Simulation summary

In₄Al₃As₄P₃ [R3m], at 1.5 GPa by GFN1-xTB (tight binding) → mean atomic volume 23.9 Å3/atom
Mg2ZnHgSSe3 [Pm], at 4 GPa by optB88-vdW → electron band mass 0.13 m_e
ilmenite-type MgGeO₃ [R3̄], +1% [0001] uniaxial strain, lateral dimensions fixed by DD-r2SCANH → calculated lowest direct bandgap 7.564 eV; vs experiment: unstrained MgGeO3 (Pbca): optical gap = 5.68 eV (polycrystal, 295 K, diffuse reflectance)
Ti₃Sb [Pm3̄n], (001) in-plane biaxial strain of -1.6% by DFT-r2SCAN → mean density of states in a window of roughly ±0.2 eV centred on EF 1.562 states/eV per atom, strain energy Es 7.704 meV/atom, mean in-plane stress σ∥ (positive = tensile) -4.230 GPa